We ran r2SCAN on cubic VNaCs$_{2}$Cl$_{6}$ in Fm$\bar{3}$m and found that its density of states N(E) averaged over approximately E$_{F}$ ± 0.2 eV is 0.769 states/eV per atom, its electron spin polarization in an energy window around E$_{F}$ is 100 % and its maximum atom-resolved spin moment is 1.922 Bohr magnetons.

We ran PBEsol on trigonal ordered Ga$_{0.5}$Al$_{0.5}$P in P3m1 and found that its cell volume per atom is 20 Å^3/atom.

We ran GFN1-xTB (tight binding) on hexagonal-diamond germanium in P6$_{3}$/mmc and found that its cell volume per atom is 24 Å^3/atom. As measured, Ge (Fd-3m) has a volume of 22.63 Å³/atom (298 K, diffraction).

We ran HSE06@PBE on zinc-blende boron arsenide (uniaxially strained by +4.5% along [111], zero transverse strain) and found that its theoretical minimum direct band gap is 3.240 eV. As measured, unstrained BAs (zinc blende, F-43m) has a smallest direct gap of 4.12 eV (300 K, spectroscopic ellipsometry).

When RuCoSi2 in P4/mmm is calculated with r2SCAN, the basal-plane resistivity scaling figure of merit (ρ$_{0λ}$) is 10.11 10⁻¹⁶ Ω m² and the bulk resistivity × MFP, c direction is 30.91 10⁻¹⁶ Ω m².

When tetragonal Ni$_{2}$LaSi$_{2}$ in I4/mmm is calculated with PET-OMAD-S (machine-learned potential) (remark: without LO-TO splitting), the top zone-centre optical mode is 334 cm^-1.

When trigonal ZnCdBeTe$_{3}$ in P3m1 is calculated with PBEsol, the stiffness matrix element C13 is 30.41 GPa, the stiffness matrix element C33 is 99.10 GPa, the stiffness matrix element C44 is 19.16 GPa, the VRH Poisson's ratio is 0.304, the v$_{L}$ (polycrystal) is 3.716 km s⁻¹ and the transverse acoustic velocity v$_{T}$ in polycrystalline form is 1.972 km s⁻¹.

We ran LDA on cubic ordered Sn$_{0.5}$Si$_{0.5}$ in F$\bar{4}$3m and found that its enthalpy of mixing ΔH$_{mix}$ with respect to pure Fd$\bar{3}$m tin and Fd$\bar{3}$m silicon is 135.5 meV atom⁻¹.

We ran PBE0 on trigonal Zn$_{2}$CdSe$_{2}$Te in P3m1 and found that its theoretical minimum direct band gap is 2.238 eV.

When cubic ordered HgTe$_{0.25}$S$_{0.75}$ in P$\bar{4}$3m is calculated with PBE, the bulk modulus K is 46 GPa.

When cubic ordered LiI$_{0.25}$Cl$_{0.75}$ in Pm$\bar{3}$m is calculated with r2SCAN, the cell volume per atom is 20 Å^3/atom.

When tetragonal Ru$_{3}$Ag in I4/mmm is calculated with PBEsol, the stiffness matrix element C13 is 210.3 GPa, the stiffness matrix element C33 is 393.2 GPa, the stiffness matrix element C44 is 171.0 GPa, the unscreened plasma energy averaged over polarisation directions is 6.220 eV, the free-carrier plasma energy in the ab plane is 7.037 eV and the bare c-axis plasma frequency ω$_{p}$,c is 4.125 eV.

When rock-salt niobium carbide (-1.6% biaxial strain parallel to (001)) is calculated with revPBE, the cell volume per atom is 11 Å^3/atom. Experiment gives unstrained NbC (Fm-3m) a volume of 11.16 Å³/atom (diffraction).

We ran PBEsol on tetragonal B$_{2}$NP in P$\bar{4}$m2 and found that its bulk modulus K is 232 GPa.

We ran PBEsol+D3(BJ) on SnGeO4 in I41md and found that its alloy formation enthalpy from the P42/mnm parent compounds SnO$_{2}$ and GeO$_{2}$ is 44.36 meV atom⁻¹.

When cubic perovskite potassium magnesium chloride is calculated with vdW-DF-cx, the lowest optical phonon frequency at Γ (imaginary shown as negative) is 65.99 cm^-1.